DFT results

[HSE06@PBE] Al2GaP3O12 (C2): calculated bandgap energy = 6.88 eV
[DFT (LDA)] baddeleyite-type NbNO: calculated minimum vertical band gap = 1.683 eV [experimental value: NbNO (P21/c): band gap = 2.1 eV (film)]
[PBE+D3(BJ)] ZrTiTe4 (zirconium titanium telluride) (P2/m), free-standing 2D crystal, 2-layer-thick film: vacuum work function = 4.87 eV
[DFT (LDA)] SiGe (Iba2), (100) surface, 10.2 Å film, hydrogen-capped (remark: doubtful: it includes the strain energy of another functional's geometry): γ (relative to bulk and molecular H2) = 0.149 J/m²
[DFT-PBE] Ti2SiGe (C2/m): electronic density of states near the Fermi level (within about 0.4 eV) = 0.600 states/eV per atom
[PBE+D3(BJ)] 3R-molybdenum disulfide (R3m), free-standing 2D crystal, 3-layer-thick film (remark: doubtful): conduction band minimum below the vacuum level = 4.31 eV [experimental value: MoS2 (P63/mmc): electron affinity = 4 eV]
[r2SCAN+D3(BJ)-ATM] ceria (I41/amd), neutral missing Ce atom (VCe), 30 atoms/cell (remark: doubtful: the moment doesn't fit the electron count, so bands are partly filled on this k-mesh): calculated largest energy gap near the Fermi level = 1.985 eV, calculated gap between the highest occupied and lowest unoccupied levels = 0.000 eV [experimental value: undoped CeO2 (cubic, Fm-3m): band gap = 3.2 eV]
[HSE06@PBE] silver sulfide (Cmcm): calculated minimum vertical band gap = 2.302 eV [experimental value: Ag2S (α, P21/c): band gap = 0.9 eV (bulk, approximate value)]
[DFT-r2SCAN] PdNiGe2 (palladium nickel germanide) (Pmc21), (010) facet, 12.0 Å slab: electronic density of states near the Fermi level (within about 0.2 eV) = 0.455 states/eV per atom
[DFT-PBEsol] YF3 (P-3m1), (10-10) surface, 10.2 Å film: E_surf = 0.40 J/m²
[DFT-PBE] KCaCO3F (P-6m2): average volume per atom = 14.8 A^3/atom [experimental value: volume = 14.34 Å³/atom (295 K, diffraction)]
[optB88-vdW] 2H beta-gallium selenide, substitutional Bi on the Se site (BiSe), 6.25% Bi-doped, under -0.8% (0001) epitaxial strain (remark: doubtful: the moment doesn't fit the electron count, so bands are partly filled on this k-mesh): net spin magnetisation per cell = 0.555 μB, max. atomic spin moment ms = 0.245 μB
[PET-OMat-S (machine-learned potential)] Co2NiSi6 (cobalt nickel silicide) (P-3m1), neutral missing Si atom (VSi) (next to 1 Co and 3 Ni), 36-site supercell, all Δμ = 0 relative to the elemental phases: defect formation enthalpy ΔHf = 1.77 eV
[DFT-PBEsol] layered hexagonal AlN (P63/mmc), (0001) surface, 12.6 Å film: E_surf = 1.01 J/m²
[DFT (LDA)] VSeTe (P-3m1), free-standing 2D crystal, 2-layer-thick film: net magnetization = 0.20 μB per atom
[PET-OMat-S (machine-learned potential)] Ni2Cu3 (Immm): shear modulus (VRH average) = 68.97 GPa, E_Hill = 181.9 GPa